Measurements on GeO2 (P42/mnm) find a static permittivity of 14.5 (single crystal, in the basal plane, infrared reflectance). PBE predicts that rutile germanium dioxide (space group No. 136) (remark: doubtful) has a static εr of 15.
Measurements on ZrO2 (phase not stated) find a static permittivity of 25. RPBE gives ferroelectric orthorhombic zirconia a static εr of 32.
PBEsol gives AgHF2 (space group R-3m) (at 4 GPa) a static εr of 9.
As measured, MgO (cubic, Fm-3m) at ambient pressure has a static permittivity of 10. PBE gives MgO (space group Fm-3m) (at 5 GPa) a static εr of 10.
PBE predicts that InSc2AlN4 (space group No. 10) has a static εr of 63.
PBEsol predicts that ScCu2GaO4 (space group No. 164) (+1.6% uniaxial strain along [0001]) has a static εr of 12.
PBE gives CaZnF4 (space group No. 123) a static εr of 18.
Experiment gives unstrained AlSb (F-43m) a static permittivity of 12.04. PBEsol predicts that wurtzite aluminum antimonide (+3% shear strain between [1-100] and [0001]) (remark: doubtful) has a static εr of 13.
PBEsol gives ScInAl2N4 (space group No. 156) (at 3 GPa) a static εr of 11.
PBE+D3(BJ) gives W2SSe3 (space group No. 31) (-2.25% biaxial strain in the (001) plane, other dimensions held) (remark: doubtful) a static εr of 13.
PBE+D3(BJ) predicts that WMo3S8 (space group No. 25) (+1.8% shear strain between [100] and [010]) has a static εr of 13.
PBEsol gives Pb2TiSiO6 (space group No. 225) a static εr of 130.
Experiment gives Ag2S (P21/c) a static permittivity of 10 (300 K). PBEsol gives Ag2S (space group Cmcm) (remark: doubtful) a static εr of 14.
r2SCAN predicts that tetragonal YOCl (space group P4/nmm) (+3.38% shear strain between [001] and [100]) has a static εr of 16.
r2SCAN predicts that Mg2CdZn3O6 (space group No. 8) has a static εr of 8.
PBE predicts that Mg3ZnO4 (space group No. 221) (+3.6% shear strain between [001] and [110]) has a static εr of 14.